Ta4AlC3 (P63/mmc) | optB88-vdW | elastic stiffness constant C33 370 GPa | elastic stiffness constant C44 170 GPa | elastic stiffness constant C66 145 GPa
EuO (Fm-3m) | RPBE | elastic stiffness constant C33 168 GPa | elastic stiffness constant C44 53.9 GPa | elastic stiffness constant C66 53.9 GPa [measured: C44 54.2 GPa (78 K)]
cubic uranium dioxide (Fm-3m) | r2SCAN+D3 | elastic stiffness constant C33 376 GPa | elastic stiffness constant C44 68.7 GPa | elastic stiffness constant C66 68.7 GPa [measured: C44 60 GPa (fluorite)]
cubic strontium nitrate (Pa-3) | RPBE | elastic stiffness constant C33 24.0 GPa | elastic stiffness constant C44 7.7 GPa | elastic stiffness constant C66 7.7 GPa [measured: C44 15.9 GPa (293 K, ultrasonic)]
tetragonal molybdenum disilicide | PBE+D3 | elastic stiffness constant C33 541 GPa | elastic stiffness constant C44 212 GPa | elastic stiffness constant C66 210 GPa [measured: C33 514 GPa (C11b, single crystal, 0 K values), C44 207 GPa (C11b, single crystal, 0 K values), C66 200 GPa (C11b, single crystal, 0 K values)]
zinc-blende indium antimonide (F-43m) | r2SCAN+rVV10 | elastic stiffness constant C33 65.4 GPa | elastic stiffness constant C44 29.7 GPa | elastic stiffness constant C66 29.7 GPa [measured: C44 30.2 GPa (cubic ZnS structure)]
phenakite (beryllium silicate) | revPBE+D3 | elastic stiffness constant C33 384 GPa | elastic stiffness constant C44 85.1 GPa | elastic stiffness constant C66 88.7 GPa [measured: C33 391 GPa (phenacite, single crystal, 298 K), C44 91.4 GPa]
cadmoselite (cadmium selenide) | vdW-DF2 | elastic stiffness constant C33 63.8 GPa | elastic stiffness constant C44 10.5 GPa | elastic stiffness constant C66 11.9 GPa [measured: C33 81.7 GPa (hexagonal, 298 K, ultrasound), C44 13.4 GPa (hexagonal, single crystal, 298 K), C66 14.45 GPa (single crystal, 298 K)]
gray arsenic (R-3m) | r2SCAN0 (remark: it relaxed far from the starting structure) | elastic stiffness constant C33 7.1 GPa | elastic stiffness constant C44 1.7 GPa | elastic stiffness constant C66 52.2 GPa [measured: C33 59.1 GPa (α-As), C44 22.6 GPa (α-As), C66 50 GPa (single crystal, ultrasonic pulse echo)]
strontianite (SrCO3) (Pnma) | r2SCANh | elastic stiffness constant C33 111 GPa | elastic stiffness constant C44 39.4 GPa | elastic stiffness constant C66 28.6 GPa
InNbO4 (P2/c) | r2SCANh | elastic stiffness constant C33 307 GPa | elastic stiffness constant C44 72.7 GPa | elastic stiffness constant C66 62.4 GPa
thiospinel zinc thiochromite | HSEsol | elastic stiffness constant C33 153 GPa | elastic stiffness constant C44 57.3 GPa | elastic stiffness constant C66 57.3 GPa
hexagonal Bi2Ge3O9 (P63/m) | BLYP | elastic stiffness constant C33 52.8 GPa | elastic stiffness constant C44 21.8 GPa | elastic stiffness constant C66 34.2 GPa
cubic nickel (Fm-3m) | vdW-DF2 | elastic stiffness constant C33 218 GPa | elastic stiffness constant C44 92.2 GPa | elastic stiffness constant C66 92.2 GPa [measured: C44 123 GPa (single crystal, mean of published measurements)]
eulytine-type bismuth germanate | r2SCANh | elastic stiffness constant C33 122 GPa | elastic stiffness constant C44 45.3 GPa | elastic stiffness constant C66 45.3 GPa [measured: C44 43.6 GPa (single crystal, 298 K)]
MAX-phase Ti2GeC | AM05 | elastic stiffness constant C33 312 GPa | elastic stiffness constant C44 132 GPa | elastic stiffness constant C66 114 GPa
ZrSiS (P4/nmm) | r2SCAN+rVV10 | elastic stiffness constant C33 214 GPa | elastic stiffness constant C44 92.9 GPa | elastic stiffness constant C66 134 GPa
YbAgGe (P-62m) | rev-vdW-DF2 | elastic stiffness constant C33 100 GPa | elastic stiffness constant C44 51.0 GPa | elastic stiffness constant C66 30.4 GPa [measured: C33 39.7 GPa (hexagonal, single crystal, 4.2 K, zero field, ultrasonic phase comparison), C44 34.4 GPa (single crystal, 4.2 K, zero magnetic field, ultrasonic phase comparison), C66 25 GPa (ZrNiAl type, single crystal, 4.2 K, ultrasonic phase comparison)]
HfB2O5 (P21/c) | HSE06+D3 | elastic stiffness constant C33 478 GPa | elastic stiffness constant C44 165 GPa | elastic stiffness constant C66 141 GPa
A15 trichromium silicide | LAK | elastic stiffness constant C33 273 GPa | elastic stiffness constant C44 120 GPa | elastic stiffness constant C66 120 GPa [measured: C44 128.7 GPa (single crystal, ultrasonic wave speeds)]
cubic barium titanate (Pm-3m) | r²SCAN | elastic stiffness constant C33 315 GPa | elastic stiffness constant C44 133 GPa | elastic stiffness constant C66 133 GPa [measured: C44 119 GPa (cubic)]
matlockite-type strontium fluorochloride | AM05 | elastic stiffness constant C33 66.9 GPa | elastic stiffness constant C44 25.5 GPa | elastic stiffness constant C66 27.3 GPa [measured: C33 76.8 GPa (ultrasonic and Brillouin scattering), C44 28.7 GPa (ultrasonic and Brillouin scattering), C66 31.5 GPa (ultrasonic and Brillouin scattering)]
tetragonal titanium beryllide | vdW-DF3-opt2 | elastic stiffness constant C33 304 GPa | elastic stiffness constant C44 127 GPa | elastic stiffness constant C66 117 GPa
geversite (platinum diantimonide) | DFT-LDA | elastic stiffness constant C33 251 GPa | elastic stiffness constant C44 53.4 GPa | elastic stiffness constant C66 53.4 GPa [measured: C44 59 GPa (pyrite, single crystal, 298 K, ultrasonic pulse-echo)]
ferroelectric lithium niobate (R3c) | BLYP | elastic stiffness constant C33 206 GPa | elastic stiffness constant C44 43.1 GPa | elastic stiffness constant C66 58.5 GPa [measured: C33 234.6 GPa (296 K, ultrasonic velocities), C44 60.1 GPa (trigonal, single crystal, 293 K, ultrasonic), C66 72.977 GPa (single crystal, constant electric field, ultrasonic)]
sphalerite zinc telluride | B3LYP | elastic stiffness constant C33 62.6 GPa | elastic stiffness constant C44 30.7 GPa | elastic stiffness constant C66 30.7 GPa [measured: C44 31.2 GPa (cubic)]
argutite (germanium dioxide) | MS2 | elastic stiffness constant C33 591 GPa | elastic stiffness constant C44 155 GPa | elastic stiffness constant C66 248 GPa [measured: C33 599.4 GPa (rutile structure, 298 K), C44 161.5 GPa (rutile structure, 298 K), C66 258.4 GPa (rutile structure, 298 K)]
hexagonal close-packed magnesium | PBE0 | elastic stiffness constant C33 76.3 GPa | elastic stiffness constant C44 25.9 GPa | elastic stiffness constant C66 23.1 GPa [measured: C33 59.4 GPa (hexagonal, single crystal), C44 16.4 GPa (single crystal, 298 K), C66 16.9 GPa (hexagonal, single crystal, 298 K)]
alpha-BiB3O6 (C2) | rVV10 | elastic stiffness constant C33 121 GPa | elastic stiffness constant C44 18.1 GPa | elastic stiffness constant C66 69.3 GPa
orthorhombic cesium tetrachlorocuprate (Pnma) | optB86b-vdW | elastic stiffness constant C33 27.7 GPa | elastic stiffness constant C44 2.2 GPa | elastic stiffness constant C66 4.4 GPa
B6O (R-3m) | DFT-LDA | elastic stiffness constant C33 479 GPa | elastic stiffness constant C44 183 GPa | elastic stiffness constant C66 240 GPa
scheelite zirconium germanate | HSEsol | elastic stiffness constant C33 355 GPa | elastic stiffness constant C44 86.8 GPa | elastic stiffness constant C66 111 GPa